Calculated properties

| formula | symmetry | system | functional | remark | result | experimental value |
|---|---|---|---|---|---|---|
| trigonal Al$_5$GaN$_6$(10$\bar{1}$0) surface | P31m, No. 157 | 14.1 Å thick film | PBE0@PBE | - | calculated lowest direct band-gap energy E$_{dir}$ 4.870 eV | - |
| In2Ga5P5As2 | R3m | - | GFN1-xTB (tight binding) | - | incompressibility 68 GPa | - |
| orthorhombic AlB$_2$N$_3$(1 0 0) surface | Imm2, No. 44 | 6.8 Å thick film | PBE | - | average nearest-neighbor distance ⟨d$_{NN}$⟩ 1.582 angstrom; distance between the top and bottom atomic planes of the slab 5.586 angstrom; shortest interatomic distance 1.463 angstrom | - |
| zinc blende gallium monoarsenide(1 1 0) surface | F$\bar{4}$3m, No. 216 | 8.2 Å thick film | PBEsol+D3(BJ)+SOC | - | ionization energy 5.00 eV | ionisation energy = 5.4 eV (single crystal, (110) face, cleaved surface, photoelectric yield spectra) |
| monoclinic ordered W$_{0.5}$Mo$_{0.5}$SSe | Pm, No. 6 | freestanding sheet, 1-layer-thick film | PBE | - | electron effective mass 0.40 m₀ | - |
| orthorhombic ordered Cs$_{0.5}$Rb$_{0.5}$PbCl$_{1.5}$I$_{0.5}$Br | Pmm2, No. 25 | - | PBE0 | - | calculated E$_g$ 3.09 eV | - |
| rhombohedral CrGaO$_3$ | R3c, No. 161 | Ge at the Ga position, 12.5% Ge doping | r2SCAN | - | calculated width of the largest electronic gap close to E$_F$ 2.262 eV; calculated gap between the highest occupied and lowest unoccupied levels 0.000 eV | - |
| monoclinic zirconium(IV) oxide(0 1 0) surface | - | 7.9 Å thick film | PBE0@PBE | - | calculated E$_g$ 4.30 eV | bulk ZrO2 (P21/c): band gap = 5.5 eV |
| Nb5TeSeS2 | Cm | - | LAK | - | calculated E$_g$ 0.00 eV | - |
| orthorhombic ordered Sn$_{0.5}$Si$_{0.5}$O$_2$ | Cmmm, No. 65 | neutral O interstitial, supercell of 24 atoms | HSE06+D3(BJ) | - | calculated width of the largest electronic gap close to E$_F$ 4.336 eV; calculated gap between the highest occupied and lowest unoccupied levels 4.336 eV | - |
| GaIn$_5$Se$_6$ | - | freestanding sheet | PBE | doubtful: it includes the strain energy of another functional's geometry | ΔH$_f$ -0.53 eV/atom | - |
| Ga2BSbAs2 | P3m1 | (11-20) surface, 5.8 Å film | r2SCAN+D3(BJ)-ATM | - | ionization energy 5.13 eV | - |
| Cu3Ti-type Cu$_3$Sn(1 0 0) surface | - | 4.3 Å thick film | PBEsol | - | average nearest-neighbor distance ⟨d$_{NN}$⟩ 2.576 angstrom; distance between the top and bottom atomic planes of the slab 2.664 angstrom; shortest interatomic distance 2.517 angstrom | - |
| trigonal ordered Ga$_{0.5}$In$_{0.5}$Sb(11$\bar{2}$0) surface | P3m1, No. 156 | 9.1 Å thick film | PBE | - | calculated lowest direct band-gap energy E$_{dir}$ 0.970 eV | bulk Ga0.5In0.5Sb (alloy, F-43m): band gap = 0.43 eV |
| trigonal Pt$_2$Rh | P$\bar{3}$m1, No. 164 | Au at the Rh position, biaxial ε$_∥$ = +1.5% in (0001) ({111} in cubic indices), 1/9 substitution | WC | doubtful: the average over energy may be far from the value at the Fermi level itself, and can even change the other way | density of states N(E) averaged over approximately E$_F$ ± 0.4 eV 1.656 states/eV per atom | - |
| orthorhombic LiN$_3$Si$_2$(1 1 0) surface | Cmc2$_1$, No. 36 | 9.1 Å thick film | HSE06@PBE | - | ionization energy 6.42 eV | - |